Task: estimate the BEEF-vdW result for the hafnium molybdenum germanide HfMoGe2 in R-3m.
Answer: cell volume per atom 18.5 Å³/atom

Q: What does MN12-SX give for CdS4Se4Zn7 in P3m1?
A: The computed band gap is 1.77 eV.

Q: What does MACE-MPA-0 (machine-learned potential) give for antiperovskite Mn4N in Pm-3m (at 3 GPa) (remark: without LO-TO splitting)?
A: The highest Γ-point phonon frequency is 655 1/cm.

Task: estimate the LDA result for the Fe-Co-Mn compound FeCo4Mn in P6/mmm (under uniaxial strain of -1.2% in the [0001] direction) (remark: doubtful).
Answer: electronic density of states near the Fermi level (within about 0.2 eV) 1.271 states/eV per atom, spin polarization P close to the Fermi level -25.63 % and maximum atom-resolved spin moment 2.295 Bohr magnetons

Q: What does r2SCAN give for GaAl2N3 in Imm2 (at 20 GPa)?
A: The computed minimum direct band gap is 4.025 eV.
As measured, GaAl2N3 (alloy, P63mc) has a band gap of 4.87 eV (film, optical transmittance and reflectance).

Q: What does r2SCAN give for the barium magnesium sulfide BaMgS2 in Cmcm?
A: The ΔEf is -2.05 eV per atom.

Q: What does PBEsol give for the copper palladium arsenide CuPdAs in P4/nmm?
A: The computed band gap is 0.00 eV.

Q: What does SCAN give for the Nb-Au compound NbAu2 in Immm?
A: The cell volume per atom is 17.0 Å³/atom.
In the lab, NbAu2 (P6/mmm) shows a volume of 16.89 Å³/atom (diffraction).

Task: estimate the PBEsol result for Ag2HgS2Se2Sn in Fmm2.
Answer: lowest optical phonon frequency at Γ (imaginary shown as negative) 19.70 1/cm

Task: estimate the MACE-MPA-0+D3(BJ) (machine-learned potential) result for BeZn3S4 in P-4m2.
Answer: Voigt–Reuss–Hill shear modulus 37.83 GPa, VRH Young's modulus 98.90 GPa, c11 148.2 GPa, c12 33.84 GPa, c13 71.55 GPa and c33 118.9 GPa

Task: estimate the optPBE-vdW result for HfSn2GeO8 in Cmm2.
Answer: computed band gap 1.56 eV

Q: What does r2SCAN give for Heusler GaNbRu2 in Fm-3m?
A: The cell volume per atom is 14.6 Å³/atom.